First-principles data

Within DFT (PBEsol), CaCu2Al3 [P6/mmm] is found to have a resistivity of a square wire of width 8 nm at 300 K of 18.9 μΩ-cm. Within r2SCAN+rVV10, Li2GeF6 [P321] is found to have a volume of 10.0 Å³/atom. As measured, Li2GeF6 (P321) has a volume of 10.48 Å³/atom (diffraction). Within DFT (PBEsol), CoPt2Al4 [R-3m] is found to have a shear modulus of elasticity of 84 GPa and a tensile modulus of 217 GPa. the Mg2Hg(013) surface [Pnma] was studied in DFT (PBEsol), where its surface formation energy equals 0.72 J m⁻². Within r2SCAN with the coupling to phonons, Y3Ge5 [P-62c] is found to have an electronic specific heat coefficient γ calculated with r2SCAN of 4.92 mJ/(mol K²). Within r2SCAN meta-GGA, MgPt3O6 [Cmmm] is found to have a calculated density of 10.46 g/cm^3 and a cohesive energy E_c of 4.71 eV atom⁻¹. Within r2SCAN meta-GGA, Pd5Se2 [C2/c] is found to have a ħω_p (r²SCAN) of 2.71 eV, a r2SCAN square-wire resistivity ρ (w = 8 nm, T = 300 K) of 121.7 μΩ-cm, a r2SCAN electron-phonon resistivity at 77 K in the Ziman approximation of 22.31 μΩ-cm, a τ_Drude (300 K, r2SCAN) of 6.2 fs, a r2SCAN phonon-limited TCR at 300 K of 0.345 % per K and a resistivity anisotropy ρ_max/ρ_min (r2SCAN) of 1.31. Within r2SCAN meta-GGA, the TaZnAl(131) surface [Cmcm] is found to have a surface formation energy of 2.30 J m⁻². CsPbLaF6 [P3] was studied in PBE0 (remark: without LO-TO splitting), where its highest Γ-point phonon frequency equals 385 cm^-1. Within r2SCAN, with a core hole, Sc6FeTe2 [P-62m] is found to have a mean Sc 2p3/2 core-level binding energy from core-hole calculations of 398.37 eV and a range of Sc 2p3/2 core-level binding energies across sites of 0.38 eV. ThB12 [Fm-3m] was studied in r2SCAN meta-GGA, where its volume equals 8.4 Å³/atom. Within r2SCAN meta-GGA, the Ti4SnN3(10-10) surface [P63/mmc] is found to have a surface formation energy of 1.59 J m⁻². calcite-type FeBO3 [R-3c] was studied in HSE06 with independent particles, where its Abbe number ν_d calculated with HSE06 bands equals 18.1, its HSE06 high-frequency dielectric constant in the independent-particle approximation equals 3.96 and its α at 193 nm based on the HSE06 electronic structure equals 37.64 per μm. InSb2Te4 [R-3m] was studied in Meep, on r2SCAN+rVV10, where its extinction ratio of the wire grid at 193 nm equals 11.3 dB and its wire-grid polarizer transmittance at 193 nm equals 23 %. Within r2SCAN meta-GGA, Hf2SiN [P63/mmc] is found to have a calculated density of 11.23 g/cm^3, an energy relative to competing phases of 209 meV atom⁻¹, a cohesive energy E_c of 6.72 eV atom⁻¹ and a N(E_F) of 0.33 per eV per atom. Within DD-r2SCANH with spin-orbit coupling, Ba3Sn2O7 [I4/mmm] is found to have a difference between the lowest direct and fundamental band gaps (E_dir − E_g) in DD-r2SCANH of 0.26 eV. Within r2SCAN+rVV10, Ca10As4O3 [I4/mmm] is found to have a bulk elastic modulus of 63 GPa. The (40-1) surface of NiRh2Se4 [C2/m] was studied in r2SCAN+rVV10, where its surface formation energy equals 0.81 J m⁻². Ti6CrCo5 [Cmmm] was studied in r2SCAN meta-GGA, where its E_form equals -0.32 eV atom⁻¹. Zr3Ag4Zn2 [I4/mmm] was studied in r2SCAN meta-GGA, where its bulk elastic modulus equals 103 GPa. Gd3Si2O8Br [Ima2] was studied in r2SCAN with the gap of HSE06, with independent particles, where its imaginary refractive index k of the film at 193 nm equals 0.05 and its n (film, λ = 193 nm) equals 2.17. Within PBE0, double perovskite LiLa2TaO6 is found to have a magnetic moment of 0.00 μ_B/atom. CsGaS2-mC16 (temperature: 300) was studied in Boltzmann equation in the hybrid HSE06, where its HSE06-BTE ⟨κ_l⟩ at 300 K equals 1.25 W/m-K, its κ_L along the lowest-κ direction at 300 K (HSE06, BTE) equals 0.29 W/m-K, its max-to-min anisotropy ratio of the phonon thermal conductivity at 300 K from HSE06 BTE calculations equals 11.14, its mean relative phonon linewidth at 300 K (BTE, HSE06) equals 7.49 % and its ratio of coherences' conductivity κ_C to total lattice thermal conductivity at 300 K (Boltzmann equation, HSE06) equals 8.39 %. Within r2SCAN meta-GGA, Y5AsS4 [Immm] is found to have a calculated density of 4.93 g/cm^3, an energy relative to competing phases of 3 meV atom⁻¹, a cohesive energy E_c of 5.72 eV atom⁻¹ and a N(E_F) of 0.41 per eV per atom.